Calculated properties

At the DFT-PBE level, MoN$_{2}$Nb in P$\bar{6}$m2, no. 187 (pressurized to 2.5 GPa) shows a volume of 10.5 Å³ per atom.
According to DFT-PBEsol, K$_{2}$O$_{7}$Zn$_{6}$ in P4$_{2}$/mnm, no. 136 (under biaxial strain of -2.4% in the (001) plane) has a volume of 12.7 Å³ per atom. In the lab, unstrained K2O7Zn6 (P42nm) shows a volume of 13.20 Å³/atom (diffraction).
At the DFT-PBE level, ZrTi2Zn2Sn2 in Fmmm (-3% biaxial strain in the (010) plane) shows a volume of 17.9 Å³ per atom.
According to DFT (r2SCAN), BiN$_{2}$Th$_{2}$ in I4/mmm, no. 139 (pressurized to 2 GPa) has a volume of 22.8 Å³ per atom. Measurements on BiN2Th2 (I4/mmm) at ambient pressure find a volume of 22.62 Å³/atom (diffraction).
According to DFT (LDA), wurtzite TeZn has a volume of 26.6 Å³ per atom. Experiment gives it a volume of 27.59 Å³/atom (diffraction).
At the DFT (LDA) level, B$_{6}$N$_{5}$Sb in P$\bar{6}$2m, no. 189 shows a volume of 10.5 Å³ per atom.
At the PET-OMAD-S+D3(BJ) (machine-learned potential) level, Al$_{3}$P$_{2}$Sb in P3m1, no. 156 shows a volume of 22.4 Å³ per atom.
At the PET-MAD-S 1.6 (machine-learned potential) level, cinnabar HgTe (under biaxial strain of +2.25% in the (0001) plane) shows a volume of 34.3 Å³ per atom. Experiment gives unstrained HgTe (F-43m) a volume of 34.01 Å³/atom (diffraction).
According to PET-OMat-S+D3(BJ) (machine-learned potential), In4Se3S in R3m has a volume of 28.5 Å³ per atom.
At the PET-MAD-S 1.6 (machine-learned potential) level, AsGaPTl in R3m, no. 160 shows a volume of 25.2 Å³ per atom.
At the EAM (force field) level, Fe$_{2}$Ni in P$\bar{3}$m1, no. 164 (under biaxial strain of -2.4% in the (0001) plane) shows a volume of 10.6 Å³ per atom.
At the GFN1-xTB (tight binding) level, SnGe6Si in P3m1 shows a volume of 25.0 Å³ per atom.
According to DFT-PBEsol, ordered Si$_{1.5}$Ge$_{0.5}$C in P6$_{3}$mc, no. 186 has a volume of 12.9 Å³ per atom.
According to DFT-PBE, Zn4Se3Te in Cm (+1% uniaxial strain along [010]) has a volume of 25.1 Å³ per atom.
At the MACE-MPA-0 (machine-learned potential) level, AgBiO$_{2}$ in P4mm, no. 99 (remark: doubtful: it relaxed to a cell whose proportions differ from the given one's by over 8%) shows a volume of 18.1 Å³ per atom.
At the PET-OMat-S (machine-learned potential) level, Al$_{4}$Zn in R$\bar{3}$m, no. 166 shows a volume of 16.2 Å³ per atom.
According to DFT-PBEsol, Pb3S2Se in P-3m1 (+0.75% uniaxial strain along [0001]) has a volume of 26.6 Å³ per atom.
At the DFT-PBEsol level, Nb$_{3}$O$_{8}$W in C2/m, no. 12 (under biaxial strain of -1.5% in the (001) plane) shows a volume of 11.3 Å³ per atom.
According to PET-OMat-S+D3(BJ) (machine-learned potential), ordered In$_{0.75}$Ga$_{0.25}$Se in Cm, no. 8 has a volume of 28.1 Å³ per atom.
According to WC, N$_{2}$TaZr in P$\bar{6}$m2, no. 187 has a volume of 13.0 Å³ per atom.
At the PET-OMat-S (machine-learned potential) level, AgCuS$_{2}$ in P2$_{1}$/c, no. 14 (remark: doubtful: it relaxed to a cell whose proportions differ from the given one's by over 8%) shows a volume of 18.8 Å³ per atom.
At the PBE+U level, MgNi$_{2}$O$_{8}$V$_{2}$ in P2$_{1}$/c, no. 14 shows a volume of 13.7 Å³ per atom.
According to DFT (LDA), rutile CoF$_{2}$ (under biaxial strain of +1.6% in the (001) plane) has a volume of 10.8 Å³ per atom. Experiment gives unstrained CoF2 (P42/mnm) a volume of 11.68 Å³/atom (293 K, diffraction).
According to MACE-MPA-0 (machine-learned potential), full-Heusler Co$_{2}$GaZr in Fm$\bar{3}$m, no. 225 has a volume of 13.9 Å³ per atom.